crystal	symmetry	system	functional	remark	result	observed
Ga3NiPt4La2	#115	-	optPBE-vdW	-	near-Fermi-level density of states (DOS, window half-width ≈ 0.4 eV) 0.650 states/eV per atom	-
Ni5Si	Pmmn	(010) surface, 10.9 Å film	HSE03	doubtful: the cells may be in different spin or electronic states, so their differences needn't come from the stated change	net magnetic moment μ 0.53 Bohr magnetons per atom	-
PdTa2S6	#12	nitrogen incorporated on the sulfur sublattice (N_S) (site 2 of 3), 1 of 18 replaced	r²SCAN	doubtful: it includes the strain energy of another functional's geometry	substitutional energy 2.07 eV	-
O′3-type Na3SbCo2O6	-	-	r2SCAN+rVV10	-	highest spin moment of any atom 2.640 Bohr magnetons	ordered moment 1.79 μB (for Co, 1.5 K, neutron powder diffraction)
PbSbO2I	#63	-	HSE06	-	atomic volume 22.2 A^3/atom	-
La2AsTe	#59	-	GGA-PBEsol	-	near-Fermi-level density of states (DOS, window half-width ≈ 0.4 eV) 0.438 states/eV per atom; VRH shear modulus G 35.11 GPa; VRH-averaged elastic modulus E 89.48 GPa; Poisson's ratio from the Hill-averaged bulk and shear moduli 0.274; polycrystalline longitudinal sound velocity 4.159 km/s; transverse wave speed cT in a polycrystalline solid 2.320 km/s	-
Mg2ZnO3	Cmmm	(010) surface, 12.7 Å film	r²SCAN	-	specific surface energy 0.97 J/m^2	-
Cu2NiBa	#166	(11-20) slab, 8.3 Å thick film	r²SCAN	-	average nearest-neighbor distance 2.528 angstrom; height difference between the highest and lowest nuclei in the film 7.088 angstrom; minimum atomic pair distance r_min 2.347 angstrom	-
Co5Fe	-	film with its surfaces parallel to the (010) planes, about 10 Å thick, with platinum in place of the outermost cobalt	r²SCAN	-	net magnetic moment μ 1.51 Bohr magnetons per atom	-
K4AgAu3Zr2S8	C2	-	PET-OMat-S (machine-learned potential)	-	formation energy from the elements -0.98 eV per atom	-
NpLiNa3O5	#8	-	GGA-PBEsol	-	mass density 5.297 g/cm³; average nearest-neighbor distance 2.099 angstrom; unit cell dimension a 10.14 angstrom; b 4.534 angstrom; c 7.214 angstrom; conventional unit cell angle β 132.0 °	-
Nb2S9	#2	-	MACE-MPA-0+D3(BJ) (machine-learned potential)	-	VRH shear modulus G 12.68 GPa; VRH-averaged elastic modulus E 32.33 GPa; Poisson's ratio from the Hill-averaged bulk and shear moduli 0.275	-
KTaO3	Pm-3m	-	HSE06	-	computed bandgap energy 3.52 eV	band gap 3.65 eV (cubic perovskite, 77 K, second of two analyses of same data, Faraday effect)
Al6PtY2Ge4	#166	arsenic incorporated on the germanium sublattice (As_Ge) (7-fold site), 1 of 16 replaced	BEEF-vdW	-	near-Fermi-level density of states (DOS, window half-width ≈ 0.4 eV) 0.260 states/eV per atom	-
In4Ga2PAs5	Pmm2	neutral As vacancy (site 4 of 5), 24-atom cell, from the pure elements	r2SCAN+rVV10	-	E_form 2.50 eV	-
MAX-phase GaCr2N	-	nickel incorporated on the chromium sublattice (Ni_Cr), 1 of 16 replaced	BEEF-vdW	doubtful: the cells may be in different spin or electronic states, so their differences needn't come from the stated change	near-Fermi-level density of states (DOS, window half-width ≈ 0.4 eV) 0.730 states/eV per atom; near-EF spin polarization 13.46 %; total spin moment per cell 9.261 Bohr magnetons; highest spin moment of any atom 1.875 Bohr magnetons	-